compound & space group & case & functional & remark & top zone-centre optical mode [cm⁻¹] & measured \\
\hline
TiIrCoAl & F-43m & at 4 gigapascals & DFT-HSE06 & without LO-TO splitting & 335 & - \\
TiAuB & Cmcm & - & DFT-HSE06 & without LO-TO splitting & 846 & - \\
Nb3Rh & Pm-3n & -1% biaxial strain in the (111) plane & DFT-HSE06 & without LO-TO splitting & 332 & - \\
Zn$_2$GeSiSb$_3$P & P1 & - & PET-OMAD-S (machine-learned potential) & without LO-TO splitting & 416 & - \\
niobium & Fddd & at 9 gigapascals & DFT-r2SCAN & without LO-TO splitting & 250 & - \\
discandium carbide & P-3m1 & under biaxial strain of -0.5% in the (0001) plane & WC & without LO-TO splitting & 482 & - \\
Li$_3$ScAs$_2$ & P-3m1 & - & DFT-PBEsol & without LO-TO splitting & 480 & - \\
BaInAlTe$_4$ & P4/nbm & - & DFT-PBEsol & without LO-TO splitting & 312 & - \\
In$_3$AsS$_3$ & Cm & +4.5% axial strain in the [001] direction & DFT-HSE06 & without LO-TO splitting & 350 & - \\
Sr2CdO3 & Imm2 & +2.4% biaxial strain in the (001) plane, other dimensions held & DFT-r2SCAN & doubtful: the cells may differ in a second way, such as a distortion that only some of them made, so their differences needn't come from the stated change; without LO-TO splitting & 451 & - \\
InGaBi$_2$ & I-42d & - & DFT-PBEsol & without LO-TO splitting & 177 & - \\
BaAs$_2$Sb & C2/m & - & DFT-r2SCAN & without LO-TO splitting & 235 & - \\
L21 TiCu$_2$Al & - & under biaxial strain of +1.6% in the (001) plane & DFT-PBEsol & without LO-TO splitting & 304 & - \\
SrPdP & P-6m2 & - & DFT-PBEsol & without LO-TO splitting & 310 & - \\
1T-palladium diselenide & - & at 10 gigapascals & DFT-HSE06 & without LO-TO splitting & 257 & PdSe2 (orthorhombic puckered pentagonal layered, Pbca) at ambient pressure: highest zone-centre phonon = 271.5 cm⁻¹ (300 K, Raman) \\
Na$_2$PtI$_6$ & R-3 & -3% axial strain in the [11-20] direction & HSE06+D3(BJ) & without LO-TO splitting & 191 & - \\
Ga$_4$PAsSb$_2$ & Pmm2 & -1.5% axial strain in the [010] direction & SevenNet-0+D3(BJ) (machine-learned potential) & without LO-TO splitting & 321 & - \\
CaCu$_2$Si & P6$_3$/mmc & - & DFT-PBEsol & without LO-TO splitting & 347 & - \\
rhombohedral barium bismuthate & - & under +1.12% shear between [1-100] and [0001] & DFT-PBEsol & doubtful: the cells may differ in a second way, such as a distortion that only some of them made, so their differences needn't come from the stated change; without LO-TO splitting & 483 & unstrained BaBiO3 (monoclinic distorted perovskite, C2/m): highest zone-centre phonon = 570 cm⁻¹ (Raman scattering) \\
double perovskite tricalcium tungstate & - & +2.4% biaxial strain in (100), no Poisson relaxation & DFT-r2SCAN & without LO-TO splitting & 782 & unstrained Ca3WO6 (P21/c): highest zone-centre phonon = 811 cm⁻¹ (powder, Raman) \\
Li3YAs2 & P-3m1 & - & DFT-PBEsol & without LO-TO splitting & 453 & - \\
C$_6$N$_6$O$_3$ & P6$_3$/m & at 2 gigapascals & MACE-MPA-0+D3(BJ) (machine-learned potential) & doubtful: it relaxed to a cell whose proportions differ from the given one's by over 8%; without LO-TO splitting & 2214 & - \\
MgCd$_3$Se$_4$ & R3m & - & DFT-r2SCAN & without LO-TO splitting & 297 & - \\
Mo$_4$GeSi$_7$ & Pmm2 & - & SevenNet-l3i5 (machine-learned potential) & without LO-TO splitting & 454 & - \\
Hf$_2$SnPtSe$_8$ & P2/m & +2.4% axial strain along [100] at fixed cross-section & r2SCAN+D3(BJ) & without LO-TO splitting & 240 & - \\
Al4P2AsSb & R3m & - & DFT-r2SCAN & without LO-TO splitting & 439 & - \\
Co2MnAl & P4/mmm & - & HSE12s & doubtful; without LO-TO splitting & 266 & - \\
CaMg$_2$S$_3$ & Immm & - & DFT-PBEsol & without LO-TO splitting & 326 & - \\
PbGe12Si3 & P3m1 & - & DFT-r2SCAN & without LO-TO splitting & 397 & - \\
Hf4ZnInN2 & P-6m2 & - & SevenNet-0 (machine-learned potential) & without LO-TO splitting & 444 & - \\
ZrFe$_2$Ga & Fm-3m & - & DFT-r2SCAN & without LO-TO splitting & 245 & - \\
Heusler HfCo$_2$Sn & Fm-3m & - & HISS & without LO-TO splitting & 207 & - \\